Simulation summary

| formula | symmetry | system | observed | theory | remark | volume per atom [Å³/atom] |
|---|---|---|---|---|---|---|
| SnGeS3Se | Ima2 | - | - | SevenNet-0 (machine-learned potential) | - | 23.5 |
| monoclinic NaAu3S2 | C2/m | - | - | r2SCAN | - | 23.3 |
| monoclinic Zr2NbV2Re | C2/m | -1.5% (010) biaxial strain | - | PET-MAD-S 1.6 (machine-learned potential) | - | 17.5 |
| trigonal SnReS2Se2 | P3m1 | - | - | rev-vdW-DF2 | - | 21.8 |
| rhombohedral CdB2TiO6 | R-3 | - | - | MACE-MPA-0 (machine-learned potential) | - | 10.5 |
| orthorhombic CdSiO3 (cadmium metasilicate) | Pmn2_1 | at 2 GPa | CdSiO3 (P21/c) at ambient pressure: volume 12.62 Å³/atom (293 K, diffraction) | PBE | - | 12.7 |
| hexagonal close-packed thallium | - | at 3 GPa | Tl (P63/mmc) at ambient pressure: volume 28.57 Å³/atom (297 K, diffraction) | PBE | - | 28.5 |
| tetragonal KLiSnN2 | P-4m2 | +1% (100) biaxial strain | - | PET-OMat-S (machine-learned potential) | - | 17.9 |
| orthorhombic ZnMnTe2 | Pmmm | - | - | PBEsol | - | 22.4 |
| tetragonal Ba2HfZrP4 | P4mm | - | - | PET-OMAD-S (machine-learned potential) | - | 27.6 |
| δ-tungsten mononitride | - | - | volume 10.23 Å³/atom (diffraction) | SevenNet-l3i5 (machine-learned potential) | - | 10.4 |
| trigonal TaNbN2 | P-3m1 | -2.4% (0001) biaxial strain | - | PET-OMAD-S (machine-learned potential) | - | 10.1 |
| tetragonal Hf2Ge | I4/mcm | -2% (001) biaxial strain | - | MACE-MPA-0 (machine-learned potential) | - | 18.9 |
| tetragonal perovskite PTO | - | +2.4% strain applied along the [001] axis | unstrained PbTiO3 (P4mm): volume 12.67 Å³/atom (158 K, diffraction) | PBEsol | doubtful: it relaxed to a cell whose proportions differ from the given one's by over 8% | 12.9 |
| rocksalt lead selenide | - | -1% (111) biaxial strain | unstrained PbSe (Fm-3m): volume 28.71 Å³/atom (diffraction) | PBEsol | - | 28.1 |
| trigonal AgCdCrF6 | P-31c | - | - | PBE+U | - | 14.5 |
| trigonal MoSSe | P3m1 | +1.5% (0001) biaxial strain | - | PET-OMAD-S+D3(BJ) (machine-learned potential) | - | 17.8 |
| Mg2Pb | Fm-3m | - | volume 26.62 Å³/atom (diffraction) | PBE | - | 27.6 |
| hexagonal LiCaGa | P-6m2 | - | - | r2SCAN+SOC | - | 23.3 |
| monoclinic La2GaAlO6 | C2/m | +1% (001) biaxial strain | - | SevenNet-0 (machine-learned potential) | - | 11.8 |
| hexagonal Cu2NbN2Br | P-6m2 | +3% (10-10) biaxial strain | - | LDA | - | 13.0 |
| tetragonal V6PtPd | P4/mmm | - | - | PBE | - | 13.9 |
| orthorhombic RuCoNi2Si8 | Cmmm | - | - | PET-OMat-S (machine-learned potential) | - | 13.7 |
| tetragonal Sc2S2Se | I-4m2 | - | - | SevenNet-0 (machine-learned potential) | - | 24.4 |